First-principles data

When Ru1 S2 in P63/mmc, hexagonal is calculated with rev-vdW-DF2, the volume is 18 Å³/atom. Measurements on Ru1 S2 (Pa-3) find a volume of 14.72 Å³/atom (diffraction). We ran SevenNet-0 (machine-learned potential) on In2 Mg1 Se2 Te2 in C2, monoclinic (-2.4% (001) biaxial strain) and found that its volume is 32 Å³/atom. We ran PET-OMat-S (machine-learned potential) on In1 Pd3 Sn2 in P-6m2, hexagonal (at a pressure of 4 GPa) and found that its volume is 20 Å³/atom. When HfZr7C4As in R3m is calculated with DFT-LDA, the volume is 17 Å³/atom. When Cu2 Hf1 S4 Zn1 in Pmn21, orthorhombic is calculated with DFT (PBEsol), the volume is 19 Å³/atom. We ran r²SCAN+rVV10 on Be2 S3 Te2 Zn3 in R3m, rhombohedral and found that its volume is 21 Å³/atom. We ran rev-vdW-DF2 on Cr1 O6 Pd2 in C2/m, monoclinic (AFM, alternating (001) planes) and found that its volume is 11 Å³/atom. We ran EAM (force field) on FePd4Ni4 in I4/mmm and found that its volume is 13 Å³/atom. We ran PET-MAD-S 1.6 (machine-learned potential) on Ag3Ru4 in R-3m (+1% biaxial strain in the (0001) plane) and found that its volume is 15 Å³/atom. When As1 Li3 Se4 in P-43m, cubic is calculated with MACE-MPA-0 (machine-learned potential), the volume is 25 Å³/atom. When Co1 Ga1 Ru1 Ta1 in F-43m, cubic is calculated with DFT (PBEsol), the volume is 14 Å³/atom. We ran r2SCAN meta-GGA on ordered Zr0.5Ti1.5Ge in Fmm2, orthorhombic (+2.4% [100] uniaxial strain) and found that its volume is 17 Å³/atom. We ran r2SCAN meta-GGA on C3 Cr2 Hf2 in R3m, rhombohedral and found that its volume is 11 Å³/atom. We ran MS1 on Ba2 Ge1 Hf1 O6 in P4/mmm, tetragonal and found that its volume is 13 Å³/atom. We ran r2SCAN meta-GGA on ordered In0.4Al0.6P in R3m, rhombohedral (-0.75% (10-10) biaxial strain) and found that its volume is 22 Å³/atom. When Ba1 Bi1 Cs1 in P4/nmm, tetragonal (at a pressure of 3 GPa) is calculated with r2SCAN meta-GGA, the volume is 46 Å³/atom. We ran PET-OMAD-S (machine-learned potential) on Ni3AlZn2Ga in C2/m (-1.6% biaxial strain in the (010) plane) and found that its volume is 13 Å³/atom. We ran WC on Cd3SbBr3 in Pm-3m and found that its volume is 27 Å³/atom. When Sc6Ru3Au2 in Immm is calculated with HSE06 hybrid DFT, the volume is 18 Å³/atom. When alpha-Ti3Au is calculated with DFT (PBEsol), the volume is 16 Å³/atom. Measurements on it find a volume of 17.83 Å³/atom (diffraction). When Ga2 Mg1 O6 Si1 in R3, rhombohedral is calculated with DFT (PBEsol), the volume is 9 Å³/atom. When VCo3 in P63/mmc (+3% biaxial strain in the (0001) plane) is calculated with r2SCAN meta-GGA, the volume is 11 Å³/atom. In the lab, unstrained VCo3 (P6/mmm) shows a volume of 11.21 Å³/atom (diffraction). When Cd3 S2 Se4 Zn3 in P3m1, trigonal is calculated with HSE06 hybrid DFT, the volume is 25 Å³/atom. We ran DFT (PBEsol) on Al4 Co2 Ta1 Ti1 in Pmm2, orthorhombic (+1.5% (010) biaxial strain) and found that its volume is 14 Å³/atom.